* spinel In2ZnO4 (#227), (001)-plane biaxial strain: +1%: MACE-MPA-0 (machine-learned potential) volume 13.3 Å³/atom
* MoNb3S7Se (#156): PBE+D3(BJ) volume 18.6 Å³/atom
* AlGaNSb (#156): PBEsol volume 18.0 Å³/atom
* In2Ag (#160): PET-MAD-S 1.6 (machine-learned potential) volume 22.7 Å³/atom; vs measured: In2Ag (I4/mcm): volume = 22.17 Å³/atom (diffraction)
* NiMnCs2I6 (#164): PBE volume 40.9 Å³/atom
* MoZrPCl (#25): LDA volume 16.4 Å³/atom
* RuAl2 (#140), external pressure of 9 GPa: PBEsol volume 15.6 Å³/atom
* Au3Co3Fe2 (#47), external pressure of 8 GPa: PET-OMat-S (machine-learned potential) volume 13.2 Å³/atom